Li3Co2NiO6 (C2/m), -0.8% biaxial strain in the (001) plane
functional: PBEsol
spin polarisation in the vicinity of the Fermi level: 39.45 %
largest atomic spin magnetic moment: 0.815 μB
strain energy: 1.033 meV/atom
mean in-plane normal stress in the tension-positive convention: -2.263 GPa

HfFe2O4 (Fd-3m, cubic)
functional: PET-OMat-S (machine-learned potential)
frequency of the lowest Γ-point optical mode (negative values denote imaginary frequencies): 122.5 cm⁻¹

AgCuRu (I4mm, tetragonal), +1% biaxial strain in the (110) plane
functional: r²SCAN
density of states within about 0.2 eV of the Fermi energy: 0.843 states/eV per atom
average Fermi velocity: 4.100 10⁵ m/s

C40 CrSi2 (P6222, hexagonal)
functional: LDA
mean atomic volume: 11.4 Å3/atom
measured: volume 12.02 Å³/atom (diffraction)

LiNaGe2 (Imm2, orthorhombic)
functional: r2SCAN+D3(BJ)
density of states within about 0.2 eV of the Fermi energy: 0.113 states/eV per atom

Ga4PAs3 (Pm, monoclinic)
functional: PET-OMAD-S (machine-learned potential)
formation energy per atom: -0.33 eV/atom

SnNiCu2 (Pm, monoclinic)
functional: PBE
remark: doubtful: it includes the strain energy of another functional's geometry
formation energy per atom: -0.01 eV/atom
measured: SnNiCu2 (alloy, Fm-3m): formation enthalpy -56.39 kJ/mol (298 K, tin solution drop calorimetry)

Cs4PCl (P-6m2, hexagonal)
functional: HSE06
calculated lowest direct bandgap: 1.095 eV

SnCo (Pm-3m, cubic)
functional: r²SCAN
density of states within about 0.2 eV of the Fermi energy: 0.298 states/eV per atom
average Fermi velocity: 6.421 10⁵ m/s
spin polarisation in the vicinity of the Fermi level: 40.29 %
shear modulus (VRH average): 15.90 GPa
isotropic Young's modulus in the Voigt–Reuss–Hill (VRH) scheme: 45.90 GPa
single-crystal elastic constant C11: 210.8 GPa

Pd3Zn3SnGe (Pm)
functional: PBEsol
formation energy per atom: -0.34 eV/atom

Ga2LiAs2 (Cmmm, orthorhombic)
functional: PBE
remark: doubtful
density of states within about 0.2 eV of the Fermi energy: 0.403 states/eV per atom

MoS2, sheet, +1% uniaxial strain along a shortest lattice vector, other dimensions held
functional: PBE0@PBE
ionization potential: 6.48 eV

tetragonal SrHfO3 (I4/mcm), -2.25% biaxial strain in the (001) plane
functional: PBEsol
mean atomic volume: 13.1 Å3/atom

rock salt CaSe (Fm-3m, cubic), +2.25% shear strain between [001] and [110]
functional: PBEsol
remark: without LO-TO splitting
highest phonon wavenumber at q = 0 (without LO–TO splitting): 183 cm⁻¹
measured: unstrained CaSe (Fm-3m): highest zone-centre phonon 168 cm⁻¹ (single crystal, infrared reflection)

PtNiFe2B4 (Pm, monoclinic), -1% biaxial strain in the (001) plane
functional: PBEsol
mean atomic volume: 8.4 Å3/atom

GeSi7C8 (R3m)
functional: SevenNet-l3i5 (machine-learned potential)
remark: without LO-TO splitting
highest phonon wavenumber at q = 0 (without LO–TO splitting): 881 cm⁻¹

GaScO3 (P63cm, hexagonal)
functional: SevenNet-l3i5 (machine-learned potential)
shear modulus (VRH average): 77.35 GPa
isotropic Young's modulus in the Voigt–Reuss–Hill (VRH) scheme: 202.4 GPa
single-crystal elastic constant C11: 254.5 GPa
single-crystal elastic constant C12: 131.1 GPa
single-crystal elastic constant C13: 134.4 GPa
single-crystal elastic constant C33: 276.3 GPa

Mo2SeTe3 (P3m1, trigonal)
functional: PET-MAD-S 1.6+D3(BJ) (machine-learned potential)
remark: without LO-TO splitting
highest phonon wavenumber at q = 0 (without LO–TO splitting): 313 cm⁻¹

Sn2Si3Ge5 (R3m, rhombohedral), -4.5% uniaxial strain along [1-100], other dimensions held
functional: RPBE
density of states within about 0.2 eV of the Fermi energy: 0.074 states/eV per atom

B2 AlCo (Pm-3m, cubic)
functional: PBEsol
ρ: 6.345 g/cc
mean nearest-neighbor separation: 2.444 Å
unit-cell parameter a: 2.823 Å
⟨dNN⟩ (Co site, 8-fold coordination): 2.444 Å
measured: density 6.04 g/cm³ (cubic, theoretical density), a = 2.854 Å (β)

CrNb4ZrN6 (P3m1, trigonal)
functional: PBE
calculated band-gap energy: 0.00 eV

Ta3MnLi2O8 (R3m, rhombohedral), +3% uniaxial strain along [0001], other dimensions held
functional: PBEsol
mean nearest-neighbor separation: 2.018 Å
minimum distance from Ta to its nearest neighbors: 2.029 Å
first-shell Ta bond distance (max.): 2.147 Å

Zn2CdTe3 (P3m1, trigonal)
functional: r²SCAN
me*: 0.10 m_e

Mg4SeTe3 (Cm, monoclinic)
functional: PET-OMAD-S (machine-learned potential)
mean atomic volume: 31.4 Å3/atom

GaAuRb2Cl6 (Fm-3m, cubic)
functional: HSE03
calculated band-gap energy: 0.21 eV

AlGaNi6 (P4/mmm, tetragonal), at 4.5 GPa
functional: PBEsol
mean atomic volume: 10.7 Å3/atom

CdHgZnS3 (Imm2)
functional: PBE
mean atomic volume: 24.4 Å3/atom

NaLiZnO2 (I4mm), at 7.5 GPa
functional: PBEsol
unit-cell parameter a: 3.075 Å
cell length c: 11.91 Å
ρ: 3.755 g/cc
mean nearest-neighbor separation: 1.885 Å
⟨dNN⟩ (Li site, 5-fold coordination): 2.184 Å

CoRu2W (P4/mmm, tetragonal), on the lattice of TaRu2Co
functional: PBEsol
net spin moment: 0.00 μ_B/atom

VW3S8 (P-6m2, hexagonal)
functional: PBE+D3(BJ)
density of states within about 0.4 eV of the Fermi energy: 0.157 states/eV per atom
spin polarisation in the vicinity of the Fermi level: -22.56 %
largest atomic spin magnetic moment: 0.728 μB

ZrSeTe (P63mc)
functional: rev-vdW-DF2
remark: doubtful
density of states within about 0.2 eV of the Fermi energy: 0.195 states/eV per atom

GeSi4C5 (R3m, rhombohedral), at 5 GPa
functional: SevenNet-l3i5 (machine-learned potential)
mean atomic volume: 11.1 Å3/atom